Simulation summary

crystal & space group & case & theory & remark & result & expt. \\
\hline
MnTe2 & Pa-3 & - & RPBE & - & DOS near E$_F$ (about ±0.4 eV) 0.851 states/eV per atom; DOS spin polarization near E$_F$ -29.94 %; largest local spin magnetic moment μ$_{spin}$ 2.845 Bohr magnetons & ordered moment = 4.28 μB (for Mn, at 4 K) \\
Li4Au3Cu3Ge2 & Cm & +3.6% biaxial strain in the (010) plane, other dimensions held & PBE & - & DOS near E$_F$ (about ±0.4 eV) 0.318 states/eV per atom; average in-plane stress (σ$_{xx}$ + σ$_{yy}$)/2 (tensile > 0) 4.620 GPa & - \\
GeBiTe$_2$ & R$\bar{3}$m & P2/m ordering, 50% unlike pairs & PBEsol & - & DOS near E$_F$ (about ±0.4 eV) 0.451 states/eV per atom; total energy with respect to the R$\bar{3}$m-ordered phase -0.004 meV atom⁻¹ & - \\
CoAgCuAl & I$\bar{4}$m2 & (001) biaxial strain, ε$_∥$ = +2%, ε$_⊥$ = 0 & PBE & - & DOS near E$_F$ (about ±0.4 eV) 0.875 states/eV per atom; largest local spin magnetic moment μ$_{spin}$ 1.184 Bohr magnetons & - \\
Zr3CN2 & C2/m & +5.4% shear strain between [001] and [010] & PBE & - & DOS near E$_F$ (about ±0.4 eV) 0.290 states/eV per atom; ΔE vs. the undeformed cell 17.87 meV atom⁻¹; shear stress component 8.507 GPa & - \\
PtMn & P4/mmm & - & LDA & - & DOS near E$_F$ (about ±0.4 eV) 0.668 states/eV per atom; largest local spin magnetic moment μ$_{spin}$ 3.417 Bohr magnetons & ordered moment = 4.3 μB (for Mn, neutron diffraction) \\
Ag2V3S6Te & P-62m & -1.2% uniaxial strain along [1-100] & vdW-DF & - & DOS near E$_F$ (about ±0.4 eV) 0.455 states/eV per atom & - \\
Ta$_3$VS$_{10}$ & Pmm2 & - & r²SCAN & - & DOS near E$_F$ (about ±0.4 eV) 0.407 states/eV per atom & - \\
ZrVTa$_2$Ti$_2$C$_6$ & P3m1 & -2% (0001) biaxial strain & PBEsol & - & DOS near E$_F$ (about ±0.4 eV) 0.305 states/eV per atom; ΔE vs. the undeformed cell 16.18 meV atom⁻¹; average in-plane stress (σ$_{xx}$ + σ$_{yy}$)/2 (tensile > 0) -12.71 GPa & - \\
YSc$_2$As$_3$ & P4/mmm & - & r²SCAN & - & DOS near E$_F$ (about ±0.4 eV) 0.097 states/eV per atom & - \\
Sc$_8$P$_3$I$_3$ & C2/m & -1% axial strain in the [001] direction & vdW-DF2 & - & DOS near E$_F$ (about ±0.4 eV) 0.836 states/eV per atom & - \\
PbSi3C3Sn & P3m1 & -1.5% uniaxial strain along [11-20] & rev-vdW-DF2 & doubtful: the cells may differ in a second way, such as a distortion that only some of them made, so their differences needn't come from the stated change & DOS near E$_F$ (about ±0.4 eV) 0.197 states/eV per atom; ΔE vs. the undeformed cell -2.125 meV atom⁻¹ & - \\
Ag$_2$Sb$_8$O$_{21}$ & C2/m & - & r²SCAN & - & DOS near E$_F$ (about ±0.4 eV) 0.157 states/eV per atom & - \\
NaMnVF$_6$ & P4$_2$nm & -0.5% (001) biaxial strain & r²SCAN & doubtful: the run may have ended in a false, metastable or unconverged electronic or spin state & DOS near E$_F$ (about ±0.4 eV) 0.359 states/eV per atom; DOS spin polarization near E$_F$ 100 % & - \\
RuCuAl$_4$ & P2$_1$/m & +3% strain along the [001] axis, no transverse cell relaxation & PBEsol & - & DOS near E$_F$ (about ±0.4 eV) 0.415 states/eV per atom; ΔE vs. the undeformed cell 8.224 meV atom⁻¹ & - \\
Na$_2$KSe$_3$ & Amm2 & at the lattice parameters of Na$_2$KS$_3$ & LDA & doubtful & DOS near E$_F$ (about ±0.4 eV) 0.251 states/eV per atom & - \\
RuIrCu$_6$Al$_8$ & Cmmm & +0.5% axial strain in the [100] direction & revPBE & - & DOS near E$_F$ (about ±0.4 eV) 0.303 states/eV per atom; ΔE vs. the undeformed cell 0.118 meV atom⁻¹; uniaxial stress σ (positive in tension) 0.500 GPa & - \\
hexagonal NbMo2ReS8 & #187 & (0001) in-plane biaxial strain of +1.6% & PBE+D3(BJ) & - & DOS near E$_F$ (about ±0.4 eV) 0.378 states/eV per atom; DOS spin polarization near E$_F$ 8.58 %; largest local spin magnetic moment μ$_{spin}$ 0.402 Bohr magnetons; ΔE vs. the undeformed cell 5.773 meV atom⁻¹; average in-plane stress (σ$_{xx}$ + σ$_{yy}$)/2 (tensile > 0) 3.607 GPa & - \\
TiSn$_3$S$_4$Se$_4$ & C2/m & (010) biaxial strain, ε$_∥$ = +3%, ε$_⊥$ = 0 & revTPSS & - & DOS near E$_F$ (about ±0.4 eV) 0.261 states/eV per atom & - \\
IrNi$_3$Si$_4$ & Cc & +0.8% axial strain in the [001] direction & PBEsol & - & DOS near E$_F$ (about ±0.4 eV) 0.259 states/eV per atom; ΔE vs. the undeformed cell 0.486 meV atom⁻¹; uniaxial stress σ (positive in tension) 1.885 GPa & - \\
CrAl$_5$ & P6$_3$22 & -0.75% (0001) biaxial strain & SCAN & - & DOS near E$_F$ (about ±0.4 eV) 0.288 states/eV per atom & - \\
ordered W$_{0.75}$Mo$_{0.25}$Ge$_{0.25}$Si$_{1.75}$ & Cm & - & optB88-vdW & - & DOS near E$_F$ (about ±0.4 eV) 0.142 states/eV per atom & - \\
trigonal Mo3ReS4Se4 & #156 & (0001) in-plane biaxial strain of -1.5% & vdW-DF2 & - & DOS near E$_F$ (about ±0.4 eV) 0.246 states/eV per atom; DOS spin polarization near E$_F$ 12.77 %; largest local spin magnetic moment μ$_{spin}$ 0.304 Bohr magnetons & - \\
Ta$_2$NbCN$_2$ & Pm & - & r²SCAN & - & DOS near E$_F$ (about ±0.4 eV) 0.219 states/eV per atom & - \\